Calculated properties

When rhombohedral Hf15 N15 O9 Ti1 (space group No. 146) is calculated with r2SCAN meta-GGA, the V/N is 12.6 Å³ per atom.

When AgHgCdInSe4 (space group I-4) is calculated with r²SCAN+rVV10, the V/N is 28.1 Å³ per atom.

We ran r²SCAN+rVV10 on orthorhombic tungsten tetrafluoride (space group No. 71) and found that its V/N is 12.8 Å³ per atom.

We ran DFT (PBEsol) on rhombohedral Na-Sr-Zr-Zn compound NaSr2Zr2Zn8 (space group No. 160) and found that its V/N is 22.3 Å³ per atom.

We ran r2SCAN meta-GGA on orthorhombic B1 Nb11 Si11 V1 (space group No. 44) and found that its V/N is 14.8 Å³ per atom.

When hexagonal scandium nickel arsenide (ScNiAs) (space group No. 194) is calculated with r2SCAN meta-GGA, the V/N is 15.8 Å³ per atom.

When monoclinic Au5 Cu3 Pd1 Pt6 Ru6 (space group No. 8) is calculated with r2SCAN meta-GGA, the V/N is 14.8 Å³ per atom.

When cubic silver cadmium oxide (Ag2CdO4) (space group No. 227) is calculated with r2SCAN meta-GGA, the V/N is 13.7 Å³ per atom.

We ran r2SCAN meta-GGA on tetragonal cobalt scandium chromium oxide (CoScCrO4) (space group No. 91) and found that its V/N is 11.0 Å³ per atom.

When tetragonal palladium platinum selenide (PdPtSe2) (space group No. 84) is calculated with r2SCAN meta-GGA, the V/N is 20.0 Å³ per atom.

We ran r2SCAN meta-GGA on monoclinic lithium zirconium nitride (Li31Zr16N31) (space group No. 8) and found that its V/N is 10.4 Å³ per atom.

When Li2CdSiSe4 (space group I-42m) is calculated with r2SCAN meta-GGA, the V/N is 23.9 Å³ per atom.

We ran r2SCAN meta-GGA on monoclinic titanium tungsten copper phosphide (Ti7WCu8P12) (space group No. 6) and found that its V/N is 14.7 Å³ per atom.

When BaMg(PO4)F (space group P21/c) is calculated with r2SCAN meta-GGA, the V/N is 15.1 Å³ per atom.

When Sb7Te (space group P3m1) is calculated with r²SCAN+rVV10, the V/N is 33.2 Å³ per atom.

We ran r²SCAN+rVV10 on tetragonal Al1 Li1 Si1 Te4 (space group No. 82) and found that its V/N is 30.5 Å³ per atom.

Experiment gives CsHgBr3 (Pm-3m) a volume of 38.42 Å³/atom (diffraction). We ran r²SCAN+rVV10 on cubic cesium mercury bromide (CsHgBr3) (space group No. 221) and found that its V/N is 34.2 Å³ per atom.

We ran r²SCAN+U on monoclinic Ag1 Ca11 Co8 Ge12 O48 (space group No. 5) and found that its V/N is 11.7 Å³ per atom.

When orthorhombic thallium barium indium oxide (TlBa4In3O10) (space group No. 28) is calculated with r2SCAN meta-GGA, the V/N is 17.2 Å³ per atom.

When orthorhombic lanthanum aluminum telluride (LaAlTe) (space group No. 63) is calculated with r²SCAN+rVV10, the V/N is 28.6 Å³ per atom.

When monoclinic lead yttrium thorium telluride (PbY2ThTe6) (space group No. 12) is calculated with r²SCAN+rVV10, the V/N is 36.4 Å³ per atom.

When tetragonal Na5 S8 Sb1 W1 (space group No. 82) is calculated with r2SCAN meta-GGA, the V/N is 25.2 Å³ per atom.

We ran r2SCAN meta-GGA on monoclinic hafnium zirconium nitride (HfZr5N4) (space group No. 12) and found that its V/N is 14.5 Å³ per atom.

When MnFe4NSe4 (space group P2/c) is calculated with r2SCAN meta-GGA, the V/N is 22.1 Å³ per atom.